Calculated properties

EDIP (force field) predicts that 2H-carborundum (-1.5% uniaxial strain along [11-20], other dimensions held) has an elastic strain energy of 3.282 meV/atom and a uniaxial normal stress (compression negative) of -6.803 GPa.

Experiment gives AlSb (F-43m) a highest zone-centre phonon of 319 cm⁻¹ (infrared reststrahlen reflectivity). r2SCAN+D3(BJ) gives wurtzite aluminium antimonide (remark: without LO-TO splitting) a top zone-centre optical mode of 331 cm⁻¹.

DFT (PBEsol) predicts that orthorhombic titanium monosilicide in Cmmm (-1.5% biaxial strain in the (001) plane) has a density of states within about 0.2 eV of the Fermi energy of 0.520 states/eV per atom, an elastic strain energy of 3.883 meV/atom and an average in-plane stress (tensile positive) of -3.191 GPa.

MACE-MPA-0 (machine-learned potential) predicts that orthorhombic ordered Ta0.25Nb0.75O2 in Pmmm has a wavenumber of the lowest-lying optical phonon at the Brillouin zone centre (negative if imaginary) of 52.02 cm⁻¹.

SevenNet-0+D3(BJ) (machine-learned potential) gives hexagonal MoCrS4 in P-6m2 a shear modulus (VRH average) of 27.39 GPa, a modulus of elasticity (Hill average) of 73.89 GPa, an elastic tensor component C11 of 170.9 GPa, an elastic tensor component C12 of 105.6 GPa, an elastic tensor component C13 of 40.19 GPa and an elastic tensor component C33 of 90.95 GPa.

In the lab, CdS (F-43m) shows a highest zone-centre phonon of 246 cm⁻¹ (film, 4.1 nm, 100 K, in situ resonant Raman). Stillinger-Weber (force field) predicts that zinc-blende CdS in F-43m (+0.75% uniaxial strain along [111]) (remark: without LO-TO splitting) has a top zone-centre optical mode of 382 cm⁻¹.

DFT (PBEsol) gives orthorhombic anhydrous magnesium sulfate in Cmcm (-2.25% uniaxial strain along [010]) an elastic strain energy of 2.401 meV/atom and a uniaxial normal stress (compression negative) of -2.668 GPa.

DFT (PBE) predicts that a sheet of Sb2OTe2 (-1.5% biaxial strain in its plane) has a nearest-neighbor distance averaged over all atoms of 2.505 Å, a vertical distance between the top and bottom atoms of 4.266 Å, a minimum distance from Te to its nearest neighbors of 2.789 Å and a longest Te bond length in the first coordination shell of 3.059 Å.

DFT (PBEsol) predicts that TiSiGe in C2/m (+1.2% biaxial strain in the (001) plane) has an a-axis lattice constant of 13.90 Å, a lattice constant b of 3.625 Å, a lattice parameter c of 7.191 Å, a calculated density of 5.447 g/cm^3, a nearest-neighbor distance averaged over all atoms of 2.521 Å and a minimum distance from Ti to its nearest neighbors of 2.588 Å.

DFT (PBE) predicts that monoclinic germanium carbide in Cm (+2.4% uniaxial strain along [010], other dimensions held) has a theoretical band gap of 0.00 eV.

DFT (PBEsol) predicts that AuCuO in Cmme has a calculated density of 10.33 g/cm^3, a nearest-neighbor distance averaged over all atoms of 1.902 Å and a lattice parameter c of 4.262 Å.

PET-OMat-S (machine-learned potential) predicts that cubic PtMg2 in Fm-3m has a shear modulus (VRH average) of 19.63 GPa, a modulus of elasticity (Hill average) of 54.12 GPa, an elastic tensor component C11 of 104.9 GPa, an elastic tensor component C12 of 58.81 GPa and an elastic tensor component C44 of 17.63 GPa.